Simulation summary

## Cs3Pr2TbTe6 (C2/m, No. 12)
r2SCAN+rVV10 shifted to the HSE06 gap results
refractive index in the long-wavelength limit: 2.48
high-frequency dielectric constant: 6.13
index of refraction at 589 nm: 2.80
birefringence Δn at long wavelengths: 0.130
589 nm birefringence: 0.256
direct optical absorption onset E_onset at 1 μm⁻¹: 2.61 eV

## TaAsO4 (P-1, No. 2)
r2SCAN shifted to the HSE06 gap results
refractive index in the long-wavelength limit: 2.10
high-frequency dielectric constant: 4.41
index of refraction at 589 nm: 2.16
birefringence Δn at long wavelengths: 0.112
589 nm birefringence: 0.131
Abbe number: 24

## GaSiPS (P3m1, No. 156)
r2SCAN+rVV10 shifted to the HSE06 gap results
refractive index in the long-wavelength limit: 2.73
high-frequency dielectric constant: 7.44
index of refraction at 589 nm: 2.94
birefringence Δn at long wavelengths: 0.174
589 nm birefringence: 0.182
direct optical absorption onset E_onset at 1 μm⁻¹: 2.80 eV

## FeZrSbO6 (P312, No. 149)
r2SCAN+U shifted to the HSE06 gap results
refractive index in the long-wavelength limit: 2.08
high-frequency dielectric constant: 4.33
index of refraction at 589 nm: 2.14
birefringence Δn at long wavelengths: 0.053
589 nm birefringence: 0.054
Abbe number: 24

## K2NaIBr6 (P-1, No. 2)
r2SCAN+rVV10 shifted to the HSE06 gap results
refractive index in the long-wavelength limit: 2.33
high-frequency dielectric constant: 5.45
index of refraction at 589 nm: 3.05
birefringence Δn at long wavelengths: 1.181
589 nm birefringence: 2.528
direct optical absorption onset E_onset at 1 μm⁻¹: 2.47 eV

## BeO (Pm-3n, No. 223)
r2SCAN shifted to the HSE06 gap results
refractive index in the long-wavelength limit: 1.59
high-frequency dielectric constant: 2.51
index of refraction at 589 nm: 1.59
Abbe number: 96
direct optical absorption onset E_onset at 1 μm⁻¹: 7.13 eV
calculated absorption onset energy minus bandgap: 0.05 eV
expt.: BeO (hexagonal, P63mc): refractive index = 1.72 (at 589 nm); BeO (wurtzite, P63mc): electronic permittivity = 3

## CsRb2MoF6 (P21/c, No. 14)
r2SCAN+U shifted to the HSE06 gap results
refractive index in the long-wavelength limit: 1.51
high-frequency dielectric constant: 2.28
index of refraction at 589 nm: 1.52
birefringence Δn at long wavelengths: 0.005
589 nm birefringence: 0.005
Abbe number: 65

## NaBa2NpO6 (Fm-3m)
r2SCAN shifted to the HSE06 gap + spin-orbit coupling results
refractive index in the long-wavelength limit: 1.98
high-frequency dielectric constant: 3.92
index of refraction at 589 nm: 2.03
Abbe number: 21
direct optical absorption onset E_onset at 1 μm⁻¹: 2.98 eV
calculated absorption onset energy minus bandgap: 0.19 eV

## CaAgP (P4/nmm, No. 129)
r2SCAN shifted to the HSE06 gap results
refractive index in the long-wavelength limit: 3.31
high-frequency dielectric constant: 11.0
index of refraction at 589 nm: 3.70
birefringence Δn at long wavelengths: 0.052
589 nm birefringence: 0.681
direct optical absorption onset E_onset at 1 μm⁻¹: 0.95 eV

## C17H12O3S (P21)
r2SCAN+rVV10 shifted to the HSE06 gap results
refractive index in the long-wavelength limit: 1.97
high-frequency dielectric constant: 3.87
index of refraction at 589 nm: 1.71
birefringence Δn at long wavelengths: 0.163
589 nm birefringence: 0.527
direct optical absorption onset E_onset at 1 μm⁻¹: 1.93 eV

## LiBi2PdO6 (R3, No. 146)
r2SCAN shifted to the HSE06 gap results
refractive index in the long-wavelength limit: 3.06
high-frequency dielectric constant: 9.35
index of refraction at 589 nm: 3.05
birefringence Δn at long wavelengths: 0.153
589 nm birefringence: 0.571
direct optical absorption onset E_onset at 1 μm⁻¹: 1.22 eV

## Rb2SrPu2O7 (I4/mmm, No. 139)
r2SCAN shifted to the HSE06 gap results
refractive index in the long-wavelength limit: 2.04
high-frequency dielectric constant: 4.15
index of refraction at 589 nm: 2.13
birefringence Δn at long wavelengths: 0.070
589 nm birefringence: 0.059
direct optical absorption onset E_onset at 1 μm⁻¹: 2.56 eV

## Tl2CuAsCl6 (Fm-3m)
r2SCAN shifted to the HSE06 gap results
refractive index in the long-wavelength limit: 2.51
high-frequency dielectric constant: 6.31
index of refraction at 589 nm: 2.89
direct optical absorption onset E_onset at 1 μm⁻¹: 2.74 eV
calculated absorption onset energy minus bandgap: 1.22 eV
direct optical absorption onset E_onset at 10 μm⁻¹: 2.74 eV

## PbVF7 (P-1, No. 2)
r2SCAN+rVV10 shifted to the HSE06 gap results
refractive index in the long-wavelength limit: 1.91
high-frequency dielectric constant: 3.65
index of refraction at 589 nm: 1.99
birefringence Δn at long wavelengths: 0.026
589 nm birefringence: 0.037
Abbe number: 13

## Tl3LaNp2Te6 (C2/m, No. 12)
r2SCAN+rVV10 shifted to the HSE06 gap results
refractive index in the long-wavelength limit: 2.98
high-frequency dielectric constant: 8.86
index of refraction at 589 nm: 3.72
birefringence Δn at long wavelengths: 0.145
589 nm birefringence: 0.748
direct optical absorption onset E_onset at 1 μm⁻¹: 1.99 eV

## MnWO4 (Cmcm, No. 63)
r2SCAN+U shifted to the HSE06 gap results
refractive index in the long-wavelength limit: 1.94
high-frequency dielectric constant: 3.78
index of refraction at 589 nm: 1.99
birefringence Δn at long wavelengths: 0.038
589 nm birefringence: 0.040
Abbe number: 30
expt.: MnWO4 (huebnerite, P2/c): refractive index = 2.22 (at 589 nm); MnWO4 (hübnerite, P2/c): size of the birefringence = 0.13 (single crystal, at 589 nm); MnWO4 (monoclinic wolframite-type, P2/c): electronic permittivity = 5.59 (single crystal, along a, 10 K, polarized infrared reflectivity)